DFT results

## BiBr3 in #12
PBEsol0 results
computed bandgap energy: 4.06 eV

## YSc2InN4 in I-4m2, (100) surface, 11.6 Å film
HSEsol results
computed bandgap energy: 1.93 eV

## CdCl2 in R-3m, sheet, 5 layers
PBE+D3 results
electron affinity χ: 4.28 eV

## ilmenite-type MgGeO3 in R-3
DFT (LDA) results
cell volume per atom: 9.5 Å³ per atom
expt.: volume 9.67 Å³/atom (diffraction)

## In2TeSe in R3m, sheet, 2 layers
HSE06@PBE results
computed lowest direct band-gap energy E_dir: 1.371 eV

## In5P3As2 in I-4m2
DFT-PBE results
length of lattice vector a: 4.279 Å
cell length c: 30.19 Å
mass per unit volume: 4.907 g/cc
mean distance to the closest neighbouring atom: 2.612 Å
minimum interatomic distance: 2.592 Å

## HInO2 in Pmn21, (100) surface, 4.9 Å film
DFT-PBEsol results
electron affinity χ: 4.64 eV

## PtSrAs in #194, (11-20) facet, t_film = 8.6 Å
PET-OMAD-S (machine-learned potential) results
specific surface energy: 0.98 J/m²

## W2VSi6 in #71
DFT-PBE results
remark: doubtful: it includes the strain energy of another functional's geometry
heat of formation: -0.38 eV/atom

## RbC2N3, (100) film, about 9 Å thick, with As for the outermost N
PBE0@PBE results
IP: 5.47 eV

## SnGe3Si2N8 in #6, neutral V_Ge center (site 3 of 3), 28 atoms/cell
DFT-PBE results
net μ_spin per cell: 4 μ_B

## VTaC2 in #123, (110) facet, t_film = 4.3 Å
PW91 results
N(E) within ~0.2 eV of EF: 0.485 states/eV per atom

## Ti2GeSi3 in #5, (100) facet, t_film = 4.2 Å
DFT-r2SCAN results
N(E) within ~0.2 eV of EF: 0.531 states/eV per atom

## SnSi2N4 in P21/m
PET-OMAD-S (machine-learned potential) results
bulk modulus B0: 188 GPa

## BiSb3S6 in #8
PET-OMAD-S+D3(BJ) (machine-learned potential) results
remark: doubtful: it relaxed to a cell whose proportions differ from the given one's by over 8%
bulk modulus B0: 38 GPa

## Zr5CN4 in #12, (100) facet, t_film = 9.3 Å
DFT-r2SCAN results
vacuum work function: 3.71 eV

## Zr4Se5S3 in #1
DFT-r2SCAN results
average nearest-neighbor distance around Se (CN = 3): 2.708 Å

## In3P2As in I-4m2, (100) surface, 6.4 Å film
HSE03 results
IP: 5.36 eV

## SnCdTe3 in #160, (11-20) facet, t_film = 4.4 Å
DFT-PBE results
specific surface energy: 0.01 J/m²

## Hf2ZrBa3O9 in #123, neutral V_Ba center (site 1 of 2), 30 atoms/cell
B3LYP results
computed ε(lowest unoccupied) − ε(highest occupied): 0.000 eV
maximum local spin moment: 0.059 μ_B

## NiPdTe2Se2 in #10
DFT-PBEsol results
length of lattice vector a: 4.974 Å
unit-cell parameter b: 3.711 Å
cell length c: 6.648 Å

## Sc2Se2Te in #119, (100) facet, t_film = 4.1 Å
SevenNet-0 (machine-learned potential) results
specific surface energy: 0.37 J/m²

## dhcp Al
PBE+D3(BJ) results
N(E) within ~0.2 eV of EF: 0.393 states/eV per atom
mean magnitude of the group velocity on the Fermi surface: 12.97 10⁵ m/s

## Heusler InCu2Sc
DFT-PBE results
N(E) within ~0.4 eV of EF: 0.370 states/eV per atom